Computed values

Compound  Symmetry  Functional  Computed bandgap [eV]  measured
Ba3(PO4)2  R-3m  DD-r²SCANH with spin-orbit coupling  8.80  -
Cs2NaInBi2  Ibam  HSE06  0.78  -
Ba2Te7O16  C2  HSE06  4.12  -
beta-Cd3TeO6  -  DD-RSH-CAM with spin-orbit coupling  3.80  -
SnSe  Cmc2_1  HSE06  1.08  SnSe (orthorhombic (GeS-type, Pnma)): band gap 0.89 eV (single crystal, 300 K, optical absorption)
Ba4Al6WO16  I-4m2  r²SCAN  4.48  -
LiZn3AlO8H8Br4Cl2  P1  HSE06  2.70  -
Cu2Se  P2_1/c  r²SCAN+rVV10  0.00  Cu2Se (phase not stated): band gap 1.2 eV (possibly direct)
CaN2  I4/mmm  r²SCAN  0.00  -
Cu4Al4Si7P12Se4  P1  HSE06  2.04  -
FeIr  P4/mmm  r²SCAN  0.00  -
Mg4CdZnSbAs3  P3m1  HSE06  0.46  -
AgInSiTe4  I-4  HSE06  1.87  -
LiThAgAs2  P3m1  DD-r²SCANH with spin-orbit coupling  1.32  -
MgS2  Pa-3  TASK  3.21  -
YB  Cmcm  r²SCAN+rVV10  0.00  -
BN  P6_3mc  DD-r²SCANH  5.31  BN (hexagonal, P63/mmc): band gap 5.96 eV
FeSbTe  P2_1/c  HSE06  0.00  -
LiBiTe2O8  C2/c  HSE06  2.81  -
CaNbO2F  Ama2  HSE06  2.49  -
Cu3GeSe4  I-42m  r²SCAN  0.00  -
Sc4Pd3AuHg4  P4mm  r²SCAN  0.00  -
CsGe2Br5  P1  HSEsol  2.29  -
SrBe3O4  P-62c  DD-r²SCANH with spin-orbit coupling  7.40  -